monoclinic RbKTe5 (space group Cm, monoclinic) / DFT-r2SCAN (remark: without LO-TO splitting) / top zone-centre optical mode: 166 1/cm
orthorhombic Pt2Co5NiGe4 (space group Fmm2, orthorhombic) / DFT-HSE06 (remark: doubtful: the cell isn't fully relaxed) / volume: 13.8 A^3/atom
Ta4Pd3Pt3 (space group Cmmm) / DFT-HSE06 / theoretical band gap: 0.00 eV
GaAl2N3 (space group P-3m1), at 6 GPa / DFT-HSE06 / theoretical band gap: 4.51 eV; vs lab value: GaAl2N3 (alloy, P63mc): band gap 4.87 eV (film, optical transmittance and reflectance)